Calculated properties

| Crystal | Space group | Case | experiment | Method | Remark | Calculated band gap [eV] |
|---|---|---|---|---|---|---|
| RbAlTe2 | C2/c | - | - | LC-ωPBE | - | 7.17 |
| BiSbTe2S | P2/m | - | - | PBE0 | - | 1.08 |
| CuO8PtRu2 | Immm, #71 | - | - | r2SCAN+SOC | - | 0.00 |
| CsIr3Rb2S6 | Cm, #8 | - | - | r2SCAN-L | - | 1.44 |
| CuSeTeY | R-3m, #166 | cell parameters taken from LaCuSeTe | - | GW (G₀W₀@r2SCAN) | - | 1.37 |
| ordered ZrTa0.5Nb0.5Ge | Immm, #71 | (001)-plane biaxial strain: +1.5% | - | HISS | - | 0.00 |
| Al2O9Sr3Ti | P-3m1, #164 | (0001)-plane biaxial strain: -0.5% | - | HSE06 hybrid DFT | - | 0.00 |
| Nb2O6Pb | C2/m, #12 | - | - | AM05 | - | 2.41 |
| wurtzite MgTe | P6_3mc, #186 | - | band gap 3.49 eV (β, wurtzite, direct) | LAK | - | 3.22 |
| FH2K2Na | Cm, #8 | (001)-plane biaxial strain: -1.2% | - | DD-RSH-CAM | - | 6.61 |
| Ag2PbS2 | P-3m1, #164 | - | - | LDA (VWN) | doubtful: the gap is so narrow that the bands may be crossed or inverted | 0.11 |
| Al4CuRh3 | P4/mmm, #123 | - | - | DFT (PBEsol) | - | 0.00 |
| N3Nb2Ti2 | I4/mmm, #139 | - | - | HSEsol | - | 0.00 |
| Cl4Cs2InTl | P2/m, #10 | cell parameters taken from Cs2TlInBr4 | - | mTASK | - | 5.72 |
| IrSnTe | P2_1/c, #14 | -4.5% (001) biaxial strain, out-of-plane dimension fixed | - | DFT (PBEsol) | - | 0.22 |
| MnCo | Pm-3m | +3.6% biaxial strain in the (110) plane, other dimensions held | - | optB88-vdW | - | 0.00 |
| AsLa2Pd2Sn | P-6m2, #187 | at a pressure of 2 GPa | - | r2SCAN+SOC | - | 0.00 |
| ordered ScBr2I0.5Cl0.5 | Cm, #8 | - | - | HSE06+D3 | - | 3.84 |
| Ga2HfPd | P4/mmm, #123 | - | - | rev-vdW-DF2 | - | 0.00 |
| Mg2Pt3Zr | P4/mmm, #123 | cell parameters taken from Mg2TaPt3 | - | HSE06 hybrid DFT | - | 0.00 |
| Al2CaS4 | R-3m, #166 | - | Al2CaS4 (Fddd): optical gap 4.83 eV (at 13 K, by optical absorption, on a single crystal) | evGW0@r2SCAN | - | 3.67 |
| Al3Ba2Si | P-6m2, #187 | - | - | HISS+SOC | - | 0.00 |
| AlLa6SnZn4 | I4/mmm, #139 | - | - | HISS | - | 0.00 |
| Au5Sc | P4/mmm, #123 | - | - | HSE06 hybrid DFT | - | 0.00 |